| Crystal | Symmetry | Functional | Result | experiment |
|---|---|---|---|---|
| LiMnO₂ | Cmc2₁, #36 | r²SCAN+U+rVV10 | heat of formation -2.1 eV per atom | LiMnO2 (Pmmn): formation enthalpy -839.4 kJ/mol, or -2.175 eV/atom (powder, 300 K) |
| LuAgS₂ | I4₁md, #109 | HSE | computed smallest direct band-gap energy Eg,dir 3.15 eV; ρ 6.75 g/cm^3; energy above the convex hull of competing phases 28 meV/atom | - |
| Rb₃Th₂Cl₉ | R-3c, #167 | r²SCAN+rVV10 | ρ 4.06 g/cm^3; energy above the convex hull of competing phases 109 meV/atom; cohesive energy (E_coh) 4.26 eV per atom | - |
| Nb₂CAs MAX phase | - | r²SCAN | cell volume per atom 14 A^3/atom | - |